Compound & Space group & System & Functional & Calculated smallest direct gap [eV] & measured \\
\hline
CsPbCl3 & I4/mcm & - & PBE0 & 3.590 & - \\
tetragonal ZrTiO$_4$ & I-4m2, tetragonal & +2% biaxial strain parallel to (001) & hybrid DFT (HSE06) & 3.963 & unstrained ZrTiO4 (alloy, Pbcn): band gap 3.65 eV (diffuse reflectance at room temperature) \\